Simulation summary

monoclinic Ba3Cu4Sb4 (C2/m)
functional: isotropic Eliashberg theory in r²SCAN
superconducting temperature by isotropic Eliashberg theory in r2SCAN: 0.0 K

tetragonal CuMg2AlSe4 (I-42m)
functional: r2SCAN
lattice thermal conductivity in its best direction at 300 K by the Boltzmann equation in r2SCAN: 5.64 W/(m K)

Li2ZnSiTe4 (I-42m)
functional: G0W0@r²SCAN, with spin-orbit coupling where it matters, at 300 K
density-of-states mass of the electrons by G0W0: 0.49 mₑ

trigonal Ho2SnI2 (P-3m1)
functional: r²SCAN+rVV10
remark: 4f moments left out
net magnetic moment: 0.0 μB/atom

orthorhombic Ca2InN (Cmcm), (021) facet
functional: r2SCAN
work function: 2.6 eV

tetragonal ordered Cd0.5Zn0.5Te (I-42d)
functional: a thermal average over PBEsol's bands (fitted to HSE06's, with spin-orbit coupling)
holes' conductivity mass on HSE06's bands: 0.527 mₑ

SnWO4 (Pnna)
functional: G0W0@r²SCAN
electrons' onset of fast impact ionisation by G0W0: 6.02 eV
theoretical band gap by G0W0, as the ionisation rates use it: 2.94 eV
holes' onset of fast impact ionisation by G0W0: 6.0 eV
lifetime of electrons 15 eV above the conduction bottom by G0W0: 0.94 fs
measured: band gap 1.7 eV (α (orthorhombic), indirect, approximate)

trigonal CaBeO2 (P3121), (11-22) facet
functional: r2SCAN
surface energy: 1.5 J/m2

Zr4GaN2 (Cmcm), (001) surface
functional: r2SCAN
surface energy: 2.0 J/m2

BiTeI (P3m1)
functional: Boltzmann equation in r²SCAN+D4
share of the lattice thermal conductivity that is tunnelling between modes at 300 K by the Boltzmann equation in r2SCAN: 0.95 %
mean lattice thermal conductivity at 300 K by the Boltzmann equation in r2SCAN: 2.27 W/(m K)
mean width of the phonons, as a share of their frequency, in r2SCAN with dispersion forces at 300 K: 1.7 %
lattice thermal conductivity in its worst direction at 300 K by the Boltzmann equation in r2SCAN: 0.64 W/(m K)
ratio of the lattice thermal conductivity in r2SCAN with dispersion forces at 300 K in the best direction to that in the worst: 4.82
measured: thermal conductivity 1 W/(m K) (polycrystal, 300 K, less the electrons' part, laser flash with Dulong-Petit heat capacity)

La2InGe2 (P4/mbm)
functional: r²SCAN+rVV10
bulk modulus: 64 GPa

elpasolite Rb2NaCuF6, temperature: 300
functional: Boltzmann equation in the hybrid HSE06
mean width of the phonons, as a share of their frequency, at 300 K by the Boltzmann equation in HSE06: 5.11 %
share of the lattice thermal conductivity that is tunnelling between modes at 300 K by the Boltzmann equation in HSE06: 9.71 %

MgFeCrO4 (Imma)
functional: Boltzmann equation in the hybrid HSE06
share of the lattice thermal conductivity that is tunnelling between modes at 300 K by the Boltzmann equation in HSE06: 1.44 %
mean width of the phonons, as a share of their frequency, at 300 K by the Boltzmann equation in HSE06: 1.01 %

monoclinic Cd3(TeO3)2Cl2 (C2/m)
functional: r²SCAN+D4
formation energy: -1.3 eV/atom

orthorhombic MgZn2S3 (Cmc21), gap: G0W0, wavelength: 589, thickness: 500
functional: G0W0@r²SCAN
theoretical band gap by G0W0 to which the spectrum is moved: 4.38 eV

monoclinic CuCdGaS3 (Cc), (010) facet
functional: r²SCAN+rVV10
ionization energy: 5.2 eV